{"compound": "Pb4GeTeS4", "space_group": "R3m", "method": "r2SCAN+rVV10", "magnetic moment per atom [μB/atom]": 0.00}
{"compound": "CaBi2O6", "space_group": "P-31m", "method": "HSE06", "calculated smallest valence-to-conduction band separation at the same k-point [eV]": 2.83, "calculated band gap with SOC [eV]": 2.67}
{"compound": "Ba2ZnSi2O7", "space_group": "C2/c", "method": "r2SCAN+rVV10", "cell volume per atom [Å3/atom]": 14.7, "experimental value": "volume = 14.81 Å³/atom (293 K, diffraction)"}
{"compound": "trigonal Pd3P2S8", "space_group": "P-3m1", "system": "(0001) surface", "method": "r2SCAN+rVV10", "ionization potential [eV]": 6.65}
{"compound": "orthorhombic Pd2S3", "space_group": "Cmcm", "method": "r2SCAN+rVV10", "modulus of rigidity [GPa]": 19, "Young modulus [GPa]": 49}
{"compound": "tetragonal TaMo2O6", "space_group": "P42/mnm", "method": "HSE06 with spin-orbit coupling where it matters, over all directions", "remark": "without spin-orbit coupling", "electron band mass [m_e]": 1.08}
{"compound": "trigonal Ir2In3", "space_group": "P-3m1", "system": "(10-10) surface", "method": "r²SCAN", "surface formation energy [J m-2]": 1.21}
{"compound": "tetragonal TaTe4", "space_group": "P4/ncc", "system": "Cl interstitial defect (Cl_i)", "method": "r2SCAN+rVV10", "binding energy Eb of one inserted Cl atom [eV]": 0.64, "volume occupied by a single inserted Cl atom [Å^3]": 12.7, "net cell magnetic moment change ΔM for one added Cl atom [Bohr magnetons]": 0.00}
{"compound": "Ni(C2H3N)2Br2·4H2O", "space_group": "P21/c", "method": "r2SCAN+rVV10", "modulus of rigidity [GPa]": 6, "Young modulus [GPa]": 17}
{"compound": "monoclinic KCrZrS4", "space_group": "P2/m", "method": "HSE06", "calculated smallest valence-to-conduction band separation at the same k-point [eV]": 1.87}
{"compound": "CeMoN2", "space_group": "Pnma", "system": "(110) surface", "method": "r²SCAN", "surface formation energy [J m-2]": 1.78}
{"compound": "orthorhombic Y4TiSi2O9F6", "space_group": "Cmcm", "method": "r2SCAN+rVV10", "formation energy per atom [eV/atom]": -3.90}
{"compound": "triclinic BaLa7Mg5Nb3O24", "space_group": "P1", "method": "HSE06", "magnetic moment per atom [μB/atom]": 0.00}
{"compound": "orthorhombic K2Cu5Te5", "space_group": "Cmcm", "method": "r²SCAN", "weighted surface energy of the Wulff shape [J m-2]": 0.25, "relative area of the most exposed facet family in the Wulff construction [%]": 42, "ECS flatness": 1.22, "elongation of the Wulff shape": 1.19, "ECS sphericity": 0.87, "formation energy of a 5-nanometer particle [eV/atom]": -0.382}
{"compound": "tetragonal FeIr4", "space_group": "I4/m", "method": "r²SCAN", "magnetic moment per atom [μB/atom]": 0.00}
{"compound": "triclinic Na2SnO2", "space_group": "P-1", "method": "r2SCAN+rVV10", "cell volume per atom [Å3/atom]": 15.8}